Calculated properties

| crystal | space group | case | theory | result | observed |
|---|---|---|---|---|---|
| Be6SiO8 | P-42m | - | DFT-r2SCAN | bulk modulus 195 GPa | - |
| SiHBr | P21/m | - | rev-vdW-DF2 | volume 22.8 Å³ per atom | - |
| HfV$_{3}$O$_{8}$ | Pc, no. 7 | - | r²SCAN+U | density 6.29 g/cm³; energy above competing phases 17 meV/atom | - |
| Th3Ni4Ge4 | Immm | - | the Boltzmann equation for a metal (on r²SCAN's electron-phonon coupling, with PBEsol's spin-orbit correction) | mean free path of electrons at 300 K in r2SCAN, with any correction for spin-orbit coupling 3.1 nm; phonon-limited resistivity at 300 K in r2SCAN, with any correction for spin-orbit coupling 83.39 μΩ cm; resistivity at 300 K of a square wire 8 nm wide in r2SCAN, with any correction for spin-orbit coupling 96.1 μΩ cm; Drude lifetime of the electrons at 300 K 7.2 fs; ratio of the highest to the lowest resistivity by direction in r2SCAN, with any correction for spin-orbit coupling 1.32; phonon-limited resistivity at 300 K along the best direction in r2SCAN, with any correction for spin-orbit coupling 72.64 μΩ cm | - |
| Ag$_{3}$Sn | P6$_{3}$/mmc, no. 194 | - | G₀W₀@r²SCAN | lifetime of electrons at 2 eV by G0W0 17.5 fs; inelastic mean free path of electrons at 2 eV by G0W0 17.9 nm; inelastic mean free path of electrons at 5 eV by G0W0 3.7 nm; lifetime of holes at 2 eV by G0W0 10.2 fs; inelastic mean free path of holes at 2 eV by G0W0 7.8 nm | - |
| Ti$_{2}$Nb | P6/mmm, no. 191 | - | DFT-r2SCAN | shear modulus 35 GPa; Young's modulus 97 GPa | - |
| Ca2Ti3O8 | R-3m | - | PBE0 | electronic permittivity 4.13; lowest optical vibration at Γ -115 cm⁻¹; highest vibration at Γ, with the longitudinal shift 738 cm⁻¹ | - |
| Cu$_{2}$HgSiTe$_{2}$Se$_{2}$ | C2, no. 5 | - | r²SCAN+rVV10 | calculated Kane energy of the transition across the least direct gap 1.64 eV | - |
| YCo$_{2}$In | Fm$\bar{3}$m, no. 225 | - | DFT-r2SCAN | shear modulus 56 GPa; Young's modulus 136 GPa | - |
| Zr$_{3}$SeS$_{5}$(010) slab | Pmn2$_{1}$, no. 31 | - | r²SCAN+rVV10 | surface energy 0.34 J/m² | - |
| GeB$_{2}$O$_{5}$ | C2, no. 5 | temperature: 300 | DFT-HSE06 | lattice thermal conductivity in its best direction at 300 K by the Boltzmann equation in HSE06 35.12 W/(m K); mean lattice thermal conductivity with one isotope of each element at 300 K by the Boltzmann equation in HSE06 30.63 W/(m K); share of the heat-carrying phonons' scattering that is by four-phonon collisions at 300 K by the Boltzmann equation in HSE06 7.1 %; free path beyond which half of the heat is carried at 300 K by the Boltzmann equation in HSE06 146.4 nm; lattice thermal conductivity along a at 300 K by the Boltzmann equation in HSE06 33.62 W/(m K); lattice thermal conductivity along b at 300 K by the Boltzmann equation in HSE06 19.92 W/(m K) | - |
| NiIr$_{3}$Ge$_{4}$ | Pm, no. 6 | - | DFT-r2SCAN | least Grüneisen parameter of a zone-centre line above 50 cm⁻¹ 1.40; highest zone-centre line's Grüneisen parameter 1.47; highest zone-centre line's slope with pressure 2.32 cm⁻¹ per GPa; highest vibration at Γ, without the longitudinal shift 275 cm⁻¹; highest Raman-active line's slope with pressure 2.32 cm⁻¹ per GPa; bulk modulus under hydrostatic pressure 174 GPa | - |
| U$_{2}$Mo | P6/mmm, no. 191 | - | DFT (LDA) | shear modulus 96 GPa; Young's modulus 249 GPa | - |
| MgCu2 | P63/mmc | - | DFT-r2SCAN | ratio of the second-greatest to the greatest of the three principal plasma energies 1; share of sunlight that a flat surface absorbs 16 %; transmittance of daylight through a film 10 nm thick 37 %; plasmonic quality −ε1/ε2 at 800 nm 4.05; reflectance at 800 nm 92 %; contrast of the reflectance between polarisations at 800 nm 0 points | - |
| Cu$_{2}$CoAlO$_{4}$ | P$\bar{3}$m1, no. 164 | - | DFT-r2SCAN | volume 9.8 Å³ per atom | - |
| CdZnInSbTe$_{2}$ | Pmn2$_{1}$, no. 31 | - | r²SCAN+rVV10 | calculated band gap 0.74 eV | - |
| CsHf$_{3}$SnBi$_{4}$ | P6/mmm, no. 191 | spin-orbit: if heavy | Ziman's formula (on r²SCAN's electron-phonon coupling, with PBEsol's spin-orbit correction) | rise of the phonon-limited resistivity with temperature at 300 K in r2SCAN, with any correction for spin-orbit coupling 0.340 % per K | - |
| Mn$_{2}$TiO$_{6}$ | Pnnm, no. 58 | - | r²SCAN+U | volume 9.7 Å³ per atom | - |
| Ti2GeO6 | Pnnm | - | DFT-r2SCAN | volume 10.1 Å³ per atom | - |
| KBaBi | Pnma, no. 62 | temperature: 600, bands: hse06, carriers: electrons, doping: 19 | AMSET without the carriers' screening of phonons (r²SCAN's bands fitted to HSE06's, with spin-orbit coupling) | mobility of electrons at 600 K by AMSET 83 cm²/(V s); mobility of electrons at 600 K by AMSET along the second-best axis 87 cm²/(V s); share of polar phonons in the pure crystal's scattering of electrons at 600 K 99 %; rate at which polar phonons scatter electrons in the pure crystal at 600 K 136.0 per ps; mobility with 10¹⁹ electrons per cm³ at 600 K by AMSET 66 cm²/(V s); conductivity with 10¹⁹ electrons per cm³ at 600 K by AMSET 105 S/cm | - |
| SbAs$_{3}$O$_{6}$(11$\bar{2}$0) slab | R3c, no. 161 | - | DFT-r2SCAN | surface energy 0.16 J/m² | - |
| BeI2 | I41/acd | - | HSE06+D3 | net moment 0.00 μB per atom | - |
| Be5CO5 | Imm2 | - | DFT-r2SCAN | energy of formation -2.47 eV per atom | - |
| PdSn$_{4}$ | Ccce, no. 68 | - | DFT-r2SCAN | bulk modulus 65 GPa | bulk modulus 89 GPa (powder) |